Computed values

## monoclinic Mg₂HgTe₃ [Cc, #9]
r2SCAN+rVV10 results
atomic volume: 34 Å³/atom

## C49 TiSi₂(0 1 0) surface
r2SCAN results
workfunction: 4.2 eV
lab value: TiSi2 (Fddd): work function = 4 eV

## rhombohedral CaGeO₃ [R3̄m, #166]
HSE06 results
enthalpy of formation: -2.2 eV atom⁻¹
lab value: CaGeO3 (triclinic, P-1): formation enthalpy = -1285.3 kJ/mol (298 K)

## wurtsalt ZnZrN₂
HSE06 results
calculated smallest direct gap: 3.96 eV
calculated Eg^SOC: 3.23 eV
mass per unit volume: 6.26 g/cc
energy relative to competing phases: -38 meV/atom

## tetragonal Cu₂BeGeTe₄ [I4̄2m, #121], temperature: 300
Boltzmann equation in the hybrid HSE06 results
HSE06 average phonon linewidth-to-frequency ratio at 300 K: 1.0 %
proportion of lattice thermal conductivity due to interband phonon tunnelling at 300 K (Boltzmann transport, HSE06): 0.73 %

## Ga3O3(PO4) [R3m], (11-20) surface
r2SCAN results
E_surf: 2.0 J m⁻²

## tetragonal RbAu₄Sb₄ [P4₂/nmc, #137]
r2SCAN, with independent particles results
248 nm k value of the film: 2.01
Re(ñ) of the film at 248 nm: 1.27

## orthorhombic ordered In₀.₂Al₀.₈As [Imm2, #44]
HSE06 results
calculated bandgap: 1.9 eV

## Si2ON2 [Cmc21], element: N, hole: half
r2SCAN, with half a hole results
first-inflection energy of the N 1s absorption edge with half a core electron removed: 401.9 eV
N K-edge first peak position (half core hole): 405.19 eV
N 1s X-ray absorption cross section at the lowest-energy peak with half an electron removed from the core level: 1.916 Mb
position of the most intense N K-edge XANES peak in the half-core-hole approximation: 405.2 eV

## LuCuGe [P-6m2]
r2SCAN results
shear modulus: 59 GPa
modulus of elasticity in tension: 147 GPa

## tetragonal Hf₅Cu₃ [P4/mmm, #123]
r2SCAN, harmonic results
highest Γ-point phonon frequency without LO-TO splitting (r2SCAN): 160 cm^-1
softest unstable phonon frequency calculated with the r2SCAN functional (negative, or 0 if there is none): -29 cm^-1
lowest Γ-point optical phonon frequency (r2SCAN, negative if imaginary): 46 cm^-1
ω_max (r2SCAN): 174 cm^-1
minimum r2SCAN phonon frequency at cell-doubling zone-boundary points (negative if imaginary): -29 cm^-1

## Ta3Ir5 [Cmmm]
r2SCAN+rVV10 results
enthalpy of formation: -0.7 eV atom⁻¹

## Lu3Al5O12 [Ia-3d]
r2SCAN results
shear modulus: 116 GPa
modulus of elasticity in tension: 291 GPa
lab value: shear modulus = 115 GPa (single crystal, from single-crystal elastic constants), Young's modulus = 300 GPa (ceramic)

## Pt2Au [P-3m1]
the Boltzmann equation for a metal (r2SCAN, scaled by Ziman's formula, with PBEsol's spin-orbit correction) results
electrical resistivity due to phonon scattering at 77 K in the Ziman approximation, using r2SCAN with any correction for spin-orbit interaction: 2.50 μΩ cm

## Hf2Sb3Te [Pnnm], (010) surface
r2SCAN+rVV10 results
workfunction: 4.3 eV

## SmCo2P2 [I4/mmm], (001) surface
r2SCAN results
E_surf: 1.4 J m⁻²

## Al2S3 [Cc], no spin
HSEsol results
calculated smallest direct gap: 3.43 eV
mass per unit volume: 2.36 g/cc
lab value: Al2S3 (P61): band gap = 4.1 eV; Al2S3 (hexagonal, P63mc): density = 2.37 g/cm³

## alpha-MnB₂O₄
r2SCAN+U results
enthalpy of formation: -2.5 eV atom⁻¹

## rhombohedral InSbTe₃ [R3m, #160]
HSEsol results
calculated bandgap: 0.2 eV

## monoclinic RhPd₃Bi₈ [P2/m, #10]
r2SCAN+rVV10 results
bulk modulus: 85 GPa

## tetragonal ScHfSb [P4/nmm, #129]
r2SCAN results
atomic volume: 23 Å³/atom

## triclinic Cu₃(AsO₄)₂ [P1̄, #2]
r2SCAN+U results
magnetization M: 0.0 Bohr magnetons per atom

## skutterudite Co₂Ge₃S₃
r2SCAN results
shear modulus: 92 GPa
modulus of elasticity in tension: 219 GPa

## TiSi2O6 [C2/c], temperature: 300, grain: 20, mass of: Si, mass: 72.6
Boltzmann equation in r2SCAN, with Si's mass set to 72.6 results
off-diagonal share of the phonon thermal conductivity at 300 K from r2SCAN Boltzmann transport with one atomic species assigned a different mass: 4.13 %
four-phonon scattering fraction for heat-carrying modes at 300 K from the Boltzmann transport equation with r2SCAN and an altered atomic mass for one element: 9.6 %
κ-weighted median phonon MFP at 300 K with mass substitution on one element (Boltzmann transport, r2SCAN meta-GGA): 40.7 nm
lattice thermal conductivity along the a axis at 300 K from the Boltzmann transport equation in r2SCAN with the atomic mass of one element changed: 8.55 W/mK
κL along b at 300 K (r2SCAN, phonon BTE, modified mass for one element): 8.15 W/mK
κL along c at 300 K (r2SCAN BTE, mass of one atomic species changed): 13.28 W/mK

## tetragonal Zr₄BN [I4̄m2, #119]
r2SCAN results
shear modulus: 82 GPa
modulus of elasticity in tension: 204 GPa

## Sr4HfO6 [R-3c]
HSE06 results
calculated bandgap: 5.4 eV

## tetragonal Pd₂CuCd [P4/mmm, #123]
r2SCAN results
shear modulus: 42 GPa
modulus of elasticity in tension: 116 GPa

## ZrSnO4 [P2/c]
HSE06 results
calculated smallest direct gap: 5.42 eV
calculated Eg^SOC: 5.25 eV

## high-temperature V3O5 [C2/c]
r2SCAN results
lowest plasma energy ħω_p over all polarisations: 1.17 eV
ratio of the two largest principal plasma energies (smaller/larger): 0.88
planar-surface αs: 67 %
visible light transmittance of a film 10 nm thick: 90 %
−Re(ε)/Im(ε) at a wavelength of 633 nm: 0.18
R at 633 nm: 26 %

## tetragonal ordered CdSe₀.₅S₀.₅ [I4̄2d, #122], temperature: 300
Boltzmann equation in r2SCAN results
lattice thermal conductivity (κxx + κyy + κzz)/3 at 300 K in r2SCAN: 7.93 W/mK
lowest directional κL at 300 K (r2SCAN, phonon BTE): 7.84 W/mK
ratio of maximum to minimum directional lattice thermal conductivity at 300 K from the Boltzmann transport equation with the r2SCAN functional: 1.03
⟨Γ/ω⟩ (phonon BTE, r2SCAN, 300 K): 2.21 %
off-diagonal fraction κOD/κL at 300 K (BTE, r2SCAN): 1.68 %

## trigonal ordered Mg₀.₁₂₅Zn₀.₈₇₅O [P3m1, #156]
HSE06 results
calculated bandgap: 2.8 eV

## rhombohedral Li₃PrS₃ [R3̄, #148]
r2SCAN results
remark: without LO-TO splitting
highest Γ-point phonon frequency: 409 cm^-1